DFT results

[PBE] CdHgSTe [Pmm2, #25]: G_VRH = 13.34 GPa, isotropic Young's modulus in the Voigt–Reuss–Hill (VRH) scheme = 36.15 GPa, Voigt-Reuss-Hill Poisson ratio ν_VRH = 0.355, aggregate compressional wave velocity VP = 3.079 km s⁻¹, S-wave velocity of the polycrystalline material = 1.460 km s⁻¹, elastic-constant Debye temperature TD = 155.1 K
[PET-OMat-S (machine-learned potential)] Ti₃Co₃GeSi₂ [P6̄, #174]: G_VRH = 88.97 GPa, isotropic Young's modulus in the Voigt–Reuss–Hill (VRH) scheme = 227.9 GPa, second-order elastic constant C11 = 276.9 GPa, second-order elastic constant C12 = 106.8 GPa, second-order elastic constant C13 = 133.8 GPa, second-order elastic constant C33 = 258.8 GPa
[PET-OMat-S (machine-learned potential)] TiAl₂ [Cmmm, #65]: G_VRH = 73.49 GPa, isotropic Young's modulus in the Voigt–Reuss–Hill (VRH) scheme = 178.8 GPa
[Stillinger-Weber (force field)] CdZn₂Se₃ [P3m1, #156]: G_VRH = 29.73 GPa, isotropic Young's modulus in the Voigt–Reuss–Hill (VRH) scheme = 76.92 GPa, second-order elastic constant C11 = 114.4 GPa, second-order elastic constant C12 = 45.24 GPa, second-order elastic constant C13 = 36.57 GPa, second-order elastic constant C33 = 96.55 GPa
[MACE-MPA-0 (machine-learned potential)] chalcopyrite CdSnAs₂: G_VRH = 14.35 GPa, isotropic Young's modulus in the Voigt–Reuss–Hill (VRH) scheme = 39.11 GPa, second-order elastic constant C11 = 61.61 GPa, second-order elastic constant C12 = 43.70 GPa, second-order elastic constant C13 = 40.72 GPa, second-order elastic constant C33 = 55.42 GPa; vs experiment: Young's modulus 75 GPa
[PET-OMat-S (machine-learned potential)] PtNi₂CuAl₂ [P4mm, #99]: G_VRH = 49.59 GPa, isotropic Young's modulus in the Voigt–Reuss–Hill (VRH) scheme = 135.4 GPa, second-order elastic constant C11 = 180.5 GPa, second-order elastic constant C12 = 157.5 GPa, second-order elastic constant C13 = 158.8 GPa, second-order elastic constant C33 = 195.0 GPa
[PET-OMat-S (machine-learned potential)] Nb₃Pt₃SnGeSi₂ [Pm, #6] (remark: doubtful: it relaxed to a cell whose proportions differ from the given one's by over 8%): G_VRH = 47.57 GPa, isotropic Young's modulus in the Voigt–Reuss–Hill (VRH) scheme = 128.2 GPa, Voigt-Reuss-Hill Poisson ratio ν_VRH = 0.348, aggregate compressional wave velocity VP = 4.393 km s⁻¹, S-wave velocity of the polycrystalline material = 2.123 km s⁻¹, elastic-constant Debye temperature TD = 273.7 K
[GFN1-xTB (tight binding)] Pb₄CdSe₃Te₂ [Cm, #8]: G_VRH = 24.17 GPa, isotropic Young's modulus in the Voigt–Reuss–Hill (VRH) scheme = 65.28 GPa, Voigt-Reuss-Hill Poisson ratio ν_VRH = 0.350, aggregate compressional wave velocity VP = 3.476 km s⁻¹, S-wave velocity of the polycrystalline material = 1.669 km s⁻¹, elastic-constant Debye temperature TD = 185.3 K
[MACE-MPA-0+D3(BJ) (machine-learned potential)] Mg₃Zn₂Se₅ [I4/mmm, #139]: G_VRH = 44.98 GPa, isotropic Young's modulus in the Voigt–Reuss–Hill (VRH) scheme = 112.2 GPa, second-order elastic constant C11 = 135.2 GPa, second-order elastic constant C12 = 47.29 GPa, second-order elastic constant C13 = 40.50 GPa, second-order elastic constant C33 = 138.0 GPa
[PBEsol] K₄PCl [R3̄m, #166]: G_VRH = 6.20 GPa, isotropic Young's modulus in the Voigt–Reuss–Hill (VRH) scheme = 15.68 GPa, second-order elastic constant C11 = 24.05 GPa, second-order elastic constant C12 = 8.87 GPa, second-order elastic constant C13 = 6.65 GPa, second-order elastic constant C33 = 12.73 GPa
[PBEsol] SiGe [P6̄m2, #187]: G_VRH = 56.18 GPa, isotropic Young's modulus in the Voigt–Reuss–Hill (VRH) scheme = 137.0 GPa, second-order elastic constant C11 = 167.5 GPa, second-order elastic constant C12 = 45.65 GPa, second-order elastic constant C13 = 29.40 GPa
[MACE-MPA-0 (machine-learned potential)] stishovite (SiO₂): G_VRH = 202.3 GPa, isotropic Young's modulus in the Voigt–Reuss–Hill (VRH) scheme = 489.5 GPa, second-order elastic constant C11 = 410.3 GPa, second-order elastic constant C12 = 165.9 GPa, second-order elastic constant C13 = 193.1 GPa, second-order elastic constant C33 = 682.5 GPa; vs experiment: shear modulus 217 GPa (stishovite), Young's modulus 531 GPa (ultrasonic sound velocities), C11 453 GPa (stishovite (rutile structure), 298 K), C12 211 GPa (stishovite (rutile structure), 298 K), C13 203 GPa (stishovite (rutile structure), 298 K), C33 775 GPa (stishovite, Brillouin scattering)
[MACE-MPA-0 (machine-learned potential)] TiMo3N4 [P2/m]: G_VRH = 169.5 GPa, isotropic Young's modulus in the Voigt–Reuss–Hill (VRH) scheme = 441.5 GPa, Voigt-Reuss-Hill Poisson ratio ν_VRH = 0.302, aggregate compressional wave velocity VP = 8.558 km s⁻¹, S-wave velocity of the polycrystalline material = 4.556 km s⁻¹, elastic-constant Debye temperature TD = 704.5 K
[LDA] In₄TeSeS₂ [P3m1, #156]: G_VRH = 16.62 GPa, isotropic Young's modulus in the Voigt–Reuss–Hill (VRH) scheme = 42.85 GPa, second-order elastic constant C11 = 70.07 GPa, second-order elastic constant C12 = 26.19 GPa, second-order elastic constant C13 = 20.27 GPa
[PET-OMat-S (machine-learned potential)] ilmenite-type MgGeO3 [R-3]: G_VRH = 90.51 GPa, isotropic Young's modulus in the Voigt–Reuss–Hill (VRH) scheme = 229.2 GPa, second-order elastic constant C11 = 331.6 GPa, second-order elastic constant C12 = 124.9 GPa, second-order elastic constant C13 = 76.90 GPa, second-order elastic constant C33 = 266.7 GPa
[PET-OMat-S (machine-learned potential)] Sc₂BiFeO₆ [R3, #146]: G_VRH = 62.74 GPa, isotropic Young's modulus in the Voigt–Reuss–Hill (VRH) scheme = 164.2 GPa, second-order elastic constant C11 = 260.3 GPa, second-order elastic constant C12 = 132.4 GPa, second-order elastic constant C13 = 88.62 GPa, second-order elastic constant C33 = 184.3 GPa